Computed values

Cu2 S2 Si1 Te2 Zn1 (space group C2, No. 5)
functional: PBEsol+D3(BJ)
enthalpy of formation: -0.33 eV/atom

As4 Ba3 P2 Sr3 (space group P$\bar{6}$2m, No. 189)
functional: DFT (r2SCAN)
hole effective mass m$_{h}$* harmonically averaged over directions: 0.677 m0
VRH shear modulus G: 22.51 GPa
Hill-averaged Young's modulus: 57.00 GPa
C$_{11}$: 67.17 GPa
C$_{12}$: 28.40 GPa

Al1 Ti1 (space group Pnma, No. 62)
functional: DFT-PBEsol
density of states within about 0.2 eV of the Fermi energy: 0.622 states/eV per atom
VRH shear modulus G: 70.68 GPa
Hill-averaged Young's modulus: 177.5 GPa
energy relative to the P4/mmm phase: 23.80 meV atom⁻¹
Poisson's ratio (Hill): 0.256
longitudinal acoustic velocity (polycrystalline average): 7.403 km/s
measured: Al1 Ti1 (P4/mmm): shear modulus 61.6 GPa (single crystal, unrelaxed, resolved on {111}<11-2> slip system, from measured elastic constants), Young's modulus 175 GPa (alloy with 0.5% Cr); Al1 Ti1 (γ, P4/mmm): Poisson's ratio 0.238

Co3 S4 V1 (space group P$\bar{4}$3m, No. 215)
functional: DFT-PBEsol
VRH shear modulus G: 23.05 GPa
Hill-averaged Young's modulus: 62.33 GPa
C$_{11}$: 132.9 GPa
C$_{12}$: 38.95 GPa
C$_{44}$: 13.68 GPa
Poisson's ratio (Hill): 0.352

Cu1 Hg2 Sc1 Se4 (space group I$\bar{4}$, No. 82)
functional: DFT-PBEsol
remark: doubtful
hole effective mass m$_{h}$* harmonically averaged over directions: 1.355 m0

Te1 Zn1 (space group P6$_{4}$22, No. 181), ε$_{biax}$ = -2.4% in the (11$\bar{2}$0) plane
functional: DFT (LDA)
cell volume per atom: 23.6 Å³/atom
measured: unstrained Te1 Zn1 (F-43m): volume 28.22 Å³/atom (diffraction)

Cu1 Ni2 Ti1 (space group P4/mmm, No. 123)
functional: DFT-PBEsol
enthalpy of formation: -0.31 eV/atom

CuInSiGeO6 (space group R3)
functional: HISS
remark: doubtful
computed E$_{g}$: 2.48 eV

ZnWO4 (space group P2/c), +1% uniaxial strain along [010]
functional: hybrid DFT (HSE06)
distance from oxygen to the furthest atom in its first coordination sphere: 2.141 Å
average strain perpendicular to the loading direction: -0.265 %

BaNi2Si2N (space group I4/mmm)
functional: DFT (r2SCAN)
lowest optical-branch frequency at the BZ center (negative for an imaginary mode): 138.8 cm⁻¹

A15 Nb$_{3}$Rh, (111) biaxial strain, ε$_{∥}$ = +2%, ε$_{⊥}$ = 0
functional: hybrid DFT (HSE06)
lowest optical-branch frequency at the BZ center (negative for an imaginary mode): 103.4 cm⁻¹

La3 P2 Te1 (space group Immm, No. 71)
functional: MACE-MPA-0 (machine-learned potential)
lowest optical-branch frequency at the BZ center (negative for an imaginary mode): 67.97 cm⁻¹

C1 Ge3 Si2 (space group Imm2, No. 44), [010]–[100] shear strain: +0.75%
functional: MACE-MPA-0 (machine-learned potential)
remark: without LO-TO splitting
ω$_{max}$(Γ): 485 cm⁻¹

Ir1 Sc1 Si3 (space group I4mm, No. 107), with the lattice vectors of YIrSi$_{3}$
functional: OFR2
density of states within about 0.2 eV of the Fermi energy: 0.297 states/eV per atom

Ir1 Li1 Se2 (space group R$\bar{3}$m, No. 166), ε$_{biax}$ = -1.5% in the (11$\bar{2}$0) plane
functional: DFT (r2SCAN)
E$_{strain}$: 3.158 meV atom⁻¹
average in-plane normal stress (+ tensile, − compressive): -1.849 GPa

TiNbSiC (space group P-3m1)
functional: DFT (r2SCAN)
enthalpy of formation: -0.75 eV/atom

Cu3Au-type NbIr$_{3}$
functional: DFT (LDA)
cell volume per atom: 14.4 Å³/atom
measured: volume 14.72 Å³/atom (diffraction)

B1 In2 N1 P2 (space group Cm, No. 8)
functional: DFT (r2SCAN)
cell volume per atom: 17.1 Å³/atom

Sn1 Ti1 (space group P6$_{3}$/mmc, No. 194)
functional: hybrid DFT (HSE06)
computed E$_{g}$: 0.00 eV

Pb1 S1 (space group P4/nmm, No. 129)
functional: rVV10
lowest optical-branch frequency at the BZ center (negative for an imaginary mode): 54.80 cm⁻¹

Ba1 F6 V1 (space group R$\bar{3}$m, No. 166)
functional: r2SCAN+rVV10
computed E$_{g}$: 0.74 eV

Al1 Ga1 Se3 (space group Cc, No. 9)
functional: DFT (r2SCAN)
enthalpy of formation: -0.85 eV/atom

Al2 As4 Ga3 Sb1 (space group R3m, No. 160)
functional: DFT (r2SCAN)
remark: doubtful: the gap is so narrow that the bands may be inverted
conduction-band effective mass: 0.06 m0

In1 Ta3 (space group P4/mmm, No. 123), ε$_{biax}$ = +2.4% in the (100) plane
functional: mBEEF
cell volume per atom: 18.7 Å³/atom